Simulation summary

NbIrCo4 (F-43m) / HSEsol / density of states within about 0.2 eV of the Fermi level: 0.508 states/eV per atom / spin polarisation near the Fermi level: -85.75 % / largest spin moment on one atom: 2.149 μB
wurtzite AlN (P63mc), +1% uniaxial strain along [0001], other dimensions held / MEAM (force field) / energy relative to the unstrained cell: 1.157 meV/atom / uniaxial stress, positive in tension: 3.540 GPa
Sn2PtS6 (P-3m1), on the lattice of Sn2PtSe6 / HISS / theoretical smallest direct gap: 2.273 eV
BeTa (Cmcm) / DFT (r2SCAN) / density: 12.09 g/cm³ / mean distance to the nearest neighbour: 2.290 Å / lattice constant a: 3.396 Å / lattice constant b: 9.154 Å / lattice constant c: 3.357 Å / mean distance from the Ta site to its 13 nearest neighbours: 2.793 Å
BrCd$_{2}$ClF$_{4}$Rb$_{2}$ (I4mm) / WC / formation energy: -2.18 eV per atom
AlAs$_{4}$BGa$_{2}$ (R3m) / DFT (r2SCAN) (remark: without LO-TO splitting) / highest zone-center phonon: 640 cm⁻¹
Ba$_{2}$IrNZn (P4/mmm), uniaxial strain ε = -2% along [110] / rev-vdW-DF2 / volume: 25.6 Å³ per atom
Br$_{5}$ClCs$_{2}$Rh (I4mm) / PBEsol+DMFT / largest lasting moment of a d shell in the paramagnet: 0.683 μB / largest instantaneous moment of a d shell: 1.387 μB
AlV$_{2}$Zn$_{2}$ (P1) / hybrid DFT (HSE06) / theoretical band gap: 0.00 eV
F$_{2}$HTl (R$\bar{3}$m) / DFT (r2SCAN) / lowest optical phonon at the zone centre (negative if imaginary): 54.44 cm⁻¹ / mean electronic relative permittivity: 2.375 / long-wavelength refractive index (mean over directions): 1.541 / birefringence (extraordinary less ordinary index): -0.021
B$_{2}$Co$_{2}$La (I4/mmm), -2% (001) biaxial strain / DFT-PBEsol / lowest optical phonon at the zone centre (negative if imaginary): 128.9 cm⁻¹ / resistivity from phonons at 300 K (in the basal plane): 22.82 μΩ cm / resistivity from phonons at 300 K (along c): 14.56 μΩ cm / electron-phonon coupling constant λ: 0.314 / electrons' mean free path at 300 K: 7.391 nm; vs experiment: unstrained B2Co2La (I4/mmm): resistivity = 70 μΩ cm (polycrystal, 300 K, DC four-probe)
B$_{2}$PSb (I$\bar{4}$2d) / vdW-DF2 / formation energy: 0.10 eV per atom
sodium metaborate (Cc) / MACE-MPA-0 (machine-learned potential) / lowest optical phonon at the zone centre (negative if imaginary): 61.86 cm⁻¹
Na$_{8}$SSe$_{3}$ (Pm$\bar{3}$m) / hybrid DFT (HSE06) / theoretical band gap: 3.14 eV
NbRhTaTi (F$\bar{4}$3m), at the lattice parameters of TiTaMoRh / DFT (LDA) (remark: doubtful) / mean Fermi velocity: 3.346 10⁵ m/s
ZnHfN2 (I41/amd) / AM05 / theoretical smallest direct gap: 1.644 eV
GeO$_{10}$Si$_{3}$Sr$_{2}$ (P$\bar{1}$) / DFT (r2SCAN) / lowest optical phonon at the zone centre (negative if imaginary): 97.95 cm⁻¹ / mean electronic relative permittivity: 3.238 / long-wavelength refractive index (mean over directions): 1.799
PF5 (P63/mmc), at 1 GPa / r2SCAN+D3(BJ) / volume: 12.1 Å³ per atom
LaNiO$_{4}$ (P$\bar{1}$) / DFT-PBEsol / lattice constant a: 3.905 Å / lattice constant b: 3.941 Å / lattice constant c: 5.828 Å / density: 5.668 g/cm³ / mean distance to the nearest neighbour: 1.776 Å
AgAu$_{2}$CsSe$_{2}$ (C2/m) / DFT-PBEsol / static dielectric constant: 8.7
BrCl$_{4}$ITl$_{2}$Zr (Cm), +3% (001) biaxial strain / PET-OMat-S (machine-learned potential) / energy relative to the unstrained cell: 1.852 meV/atom / mean in-plane stress, positive in tension: 0.271 GPa
GeSi$_{7}$Ti$_{4}$ (P4mm) / r2SCAN+SOC / volume: 14.3 Å³ per atom
As$_{3}$Cu$_{4}$Hg$_{4}$P (I4mm) / DFT (LDA) / density of states within about 0.4 eV of the Fermi level: 0.337 states/eV per atom
AgPt$_{2}$Zn (P4/mmm), 6 GPa / SOGGA (remark: without LO-TO splitting) / highest zone-center phonon: 242 cm⁻¹
zinc-blende beryllium sulfide (F$\bar{4}$3m), +2% (110) biaxial strain / DFT (r2SCAN) / lowest optical phonon at the zone centre (negative if imaginary): 522.6 cm⁻¹
AlIrOsTi (F$\bar{4}$3m) / PET-OMAD-S+D3(BJ) (machine-learned potential) / bulk modulus: 252 GPa
CaGaIr$_{2}$Y (Imm2), [001]–[100] shear strain: +4.5% / DFT-PBEsol / lowest optical phonon at the zone centre (negative if imaginary): 87.87 cm⁻¹
cadmium diarsenide (I4$_{1}$22), -4.5% (110) biaxial strain / DFT (r2SCAN) (remark: without LO-TO splitting) / highest zone-center phonon: 268 cm⁻¹
lead titanate (R3m), at the lattice parameters of PbHfO$_{3}$ / rMS-RPBEl / theoretical smallest direct gap: 3.025 eV
InNSn$_{3}$ (Pm$\bar{3}$m) / DFT (r2SCAN) (remark: without LO-TO splitting) / highest zone-center phonon: 94 cm⁻¹
Ga$_{4}$In$_{2}$S$_{3}$Se$_{2}$Te (Cm) / rev-vdW-DF2 / theoretical band gap: 1.13 eV
barium aluminum tantalate (Fm$\bar{3}$m) / DFT-PBEsol / Poisson's ratio (Hill average): 0.252 / longitudinal speed of sound in a polycrystal: 6.417 km/s / transverse speed of sound in a polycrystal: 3.697 km/s / elastic Debye temperature: 526.3 K